Computed values

Formula & Space group & System & expt. & Functional & Remark & Result \\
\hline
HgZn$_5$S$_4$Te$_2$ & R3 & under +1.5% shear between [11$\bar{2}$0] and [0001] & - & Stillinger-Weber (force field) & without LO-TO splitting & highest phonon wavenumber at q = 0 (without LO–TO splitting) 432 1/cm \\
Ge$_3$S$_3$SeTe$_2$ & P31m & same cell size and shape as Hf$_3$S$_3$SeTe$_2$ & - & vdW-DF3-opt1 & - & density of states within about 0.2 eV of the Fermi energy 0.630 states/eV per atom \\
PbHgSSe & P3m1 & - & - & r²SCANh & - & calculated band gap 1.55 eV \\
MgPt2Ni & Cmmm & - & - & mBEEF & - & density of states within about 0.2 eV of the Fermi energy 0.525 states/eV per atom; avg. Fermi velocity v$_F$ 4.944 10⁵ m/s; spin polarization near the Fermi level -35.57 %; largest local magnetic moment (spin contribution) 0.908 Bohr magnetons \\
MgCdZnO3 & P3m1 & -1.5% biaxial strain in the (0001) plane & - & DFT (PBEsol) & - & minimum optical phonon frequency ω$_{min}$ at the Γ point (imaginary modes negative) 46.73 1/cm; average κ$_L$ at room temperature 15.23 W/(m K); κ$_{ph}$(300 K) perpendicular to the c axis 18.98 W/(m K); lattice thermal conductivity κ$_L$ along c at room temperature 7.743 W/(m K); isotopically pure lattice thermal conductivity κ$_{pure}$ at room temperature, averaged over x, y and z 16.13 W/(m K) \\
Cu2Ga2Se3S & C2 & - & - & hybrid DFT (HSE06) & - & average nearest-neighbor distance around Se (CN = 4) 2.433 Å; average nearest-neighbor distance around S (CN = 4) 2.312 Å \\
CaYIr$_4$ & F$\bar{4}$3m & under biaxial strain of +2% in the (001) plane & - & DFT (PBEsol) & - & ρ 13.95 g/cc; mean nearest-neighbour distance 2.782 Å; shortest Ca nearest-neighbour distance 3.058 Å; longest center-to-vertex distance in the Ca coordination polyhedron 3.263 Å; ε$_{zz}$ (z normal to the (001) plane) -2.145 % \\
WMoS3Se & P3m1 & at 4 GPa & - & DFT (LDA) & - & calculated band gap 0.42 eV \\
Ir$_3$Si$_2$ & P$\bar{3}$m1 & - & - & SCAN & - & density of states within about 0.2 eV of the Fermi energy 0.186 states/eV per atom \\
NbTa$_7$ & P4/mmm & - & - & hybrid DFT (HSE06) & - & density of states within about 0.2 eV of the Fermi energy 1.099 states/eV per atom \\
BiInSb$_2$S$_6$ & R3m & - & - & SevenNet-l3i5+D3(BJ) (machine-learned potential) & - & minimum optical phonon frequency ω$_{min}$ at the Γ point (imaginary modes negative) 26.16 1/cm \\
Sr$_2$PdPtAg$_2$Ge$_4$ & C222 & - & - & DFT (PBEsol) & - & B$_0$ 84 GPa \\
SnGe$_2$C & R3m & under an applied pressure of 2 GPa & - & DFT (r2SCAN) & - & calculated band gap 0.00 eV \\
Sc$_2$C & I4$_1$/amd & - & - & MACE-MPA-0 (machine-learned potential) & - & average volume per atom 17.2 A^3/atom \\
Ba$_2$Zn$_2$SiGa & P$\bar{6}$m2 & - & - & PBEsol+D3 & - & average volume per atom 26.1 A^3/atom \\
Ti$_2$Ag$_2$C & R$\bar{3}$m & - & - & MS-PBEl & - & density of states within about 0.2 eV of the Fermi energy 0.476 states/eV per atom \\
Sc$_2$O$_3$ & P$\bar{4}$2$_1$c & - & Sc2O3 (Ia-3): static permittivity = 14 & DFT (r2SCAN) & - & ε$_s$ 11.2 \\
Sc$_2$InAlN$_4$ & P4mm & - & - & PET-OMat-S (machine-learned potential) & - & formation energy per atom -1.12 eV atom⁻¹ \\
wurtzite BAs & P6$_3$mc & - & BAs (F-43m): volume = 13.63 Å³/atom (diffraction) & PET-OMAD-S (machine-learned potential) & - & average volume per atom 13.7 A^3/atom \\
InAl$_3$SbAs$_3$ & Pm & - & - & MACE-MPA-0 (machine-learned potential) & - & formation energy per atom -0.33 eV atom⁻¹ \\
K$_3$OI & Pm$\bar{3}$m & - & volume = 29.49 Å³/atom (diffraction) & revTPSS & - & average volume per atom 30.7 A^3/atom \\
thortveitite (Sc2Si2O7) & C2/m & - & - & DFT (r2SCAN) & - & calculated band gap 4.95 eV \\
SrCu$_2$SiS$_3$Se & P1 & - & - & rev-vdW-DF2 & - & electron band mass 0.43 m_0 \\
Y$_2$Au$_2$Te & P$\bar{6}$m2 & - & - & hybrid DFT (HSE06) & - & average volume per atom 26.7 A^3/atom \\